First-principles data

Cu3VS4 (I-42m) by DFT (r2SCAN) → volume 17.7 Å³ per atom [experiment: Cu3VS4 (P-43m): volume 19.59 Å³/atom (diffraction)]
SSe₂TeZn₄ (P1) by DFT (PBEsol) → volume 22.8 Å³ per atom
Al₂Cl₂SSe (Pm) by PET-OMAD-S+D3(BJ) (machine-learned potential) → volume 23.2 Å³ per atom
PbGe3Te4 (Cm) by PET-OMat-S (machine-learned potential) → volume 30.4 Å³ per atom